{"compound": "MoAl", "space_group": "No. 129", "method": "HSE06", "near-Fermi-level density of states (DOS, window half-width ≈ 0.2 eV) [states/eV per atom]": 0.340, "mean carrier speed at the Fermi energy [10⁵ m/s]": 6.323}
{"compound": "Hf2ZrN", "space_group": "Cmmm", "method": "LAK", "near-Fermi-level density of states (DOS, window half-width ≈ 0.2 eV) [states/eV per atom]": 0.412, "mean carrier speed at the Fermi energy [10⁵ m/s]": 4.359}
{"compound": "MgNbPt2", "space_group": "No. 123", "method": "LAK", "near-Fermi-level density of states (DOS, window half-width ≈ 0.2 eV) [states/eV per atom]": 0.369}
{"compound": "Zr2WS2Se4", "space_group": "No. 156", "method": "TASK", "near-Fermi-level density of states (DOS, window half-width ≈ 0.2 eV) [states/eV per atom]": 0.190}
{"compound": "L12 Pt3In", "system": "uniaxially strained by +3.6% along [001]", "method": "HSE06", "near-Fermi-level density of states (DOS, window half-width ≈ 0.2 eV) [states/eV per atom]": 0.608, "mean carrier speed at the Fermi energy [10⁵ m/s]": 4.760, "stress along the uniaxial loading direction (positive for tension) [GPa]": 5.578}
{"compound": "PtNi", "space_group": "No. 166", "system": "fixed CuNi cell", "experimental value": "unstrained Ni0.5Pt0.5 (alloy, Fm-3m): ordered moment = 0.28 μB (for Ni, magnetic diffuse neutron scattering)", "method": "optB86b-vdW", "near-Fermi-level density of states (DOS, window half-width ≈ 0.2 eV) [states/eV per atom]": 1.346, "mean carrier speed at the Fermi energy [10⁵ m/s]": 3.728, "spin polarization P close to the Fermi level [%]": -47.30, "largest local spin magnetic moment μ_spin [μB]": 0.590}
{"compound": "Y3LuB4", "space_group": "No. 8", "system": "(001) biaxial strain, ε = -1.6%", "method": "r²SCAN", "near-Fermi-level density of states (DOS, window half-width ≈ 0.2 eV) [states/eV per atom]": 0.578, "strain energy per atom [meV per atom]": 6.276, "mean in-plane stress σ∥ (positive = tensile) [GPa]": -3.548}
{"compound": "Ni6Zn2C", "space_group": "No. 225", "method": "LDA (VWN)", "near-Fermi-level density of states (DOS, window half-width ≈ 0.2 eV) [states/eV per atom]": 0.197}
{"compound": "HfTi5C3", "space_group": "P31m", "method": "r²SCAN", "near-Fermi-level density of states (DOS, window half-width ≈ 0.2 eV) [states/eV per atom]": 0.674}
{"compound": "In2C", "space_group": "No. 194", "method": "r²SCAN", "near-Fermi-level density of states (DOS, window half-width ≈ 0.2 eV) [states/eV per atom]": 0.059}
{"compound": "BaSi2", "space_group": "P6/mmm", "system": "+1% uniaxial strain along [11-20]", "method": "AM05", "near-Fermi-level density of states (DOS, window half-width ≈ 0.2 eV) [states/eV per atom]": 0.582, "mean carrier speed at the Fermi energy [10⁵ m/s]": 5.522, "strain energy per atom [meV per atom]": 0.204, "stress along the uniaxial loading direction (positive for tension) [GPa]": 0.307}
{"compound": "HfGaSe", "space_group": "No. 129", "method": "HSEsol+SOC", "near-Fermi-level density of states (DOS, window half-width ≈ 0.2 eV) [states/eV per atom]": 0.299}
{"compound": "Y4Rh3Pd", "space_group": "No. 123", "method": "LDA", "near-Fermi-level density of states (DOS, window half-width ≈ 0.2 eV) [states/eV per atom]": 0.513}
{"compound": "Sn3Ge2C", "space_group": "No. 119", "system": "uniaxially strained by -1% along [001]", "method": "HSE12s", "near-Fermi-level density of states (DOS, window half-width ≈ 0.2 eV) [states/eV per atom]": 0.047, "strain energy per atom [meV per atom]": 0.621, "stress along the uniaxial loading direction (positive for tension) [GPa]": -0.883}
{"compound": "MgCuZn2", "space_group": "No. 123", "method": "HSE03", "near-Fermi-level density of states (DOS, window half-width ≈ 0.2 eV) [states/eV per atom]": 0.217, "mean carrier speed at the Fermi energy [10⁵ m/s]": 11.38}
{"compound": "Be5Ti", "space_group": "No. 191", "system": "fixed Be5Zr cell", "method": "MS2", "near-Fermi-level density of states (DOS, window half-width ≈ 0.2 eV) [states/eV per atom]": 0.334}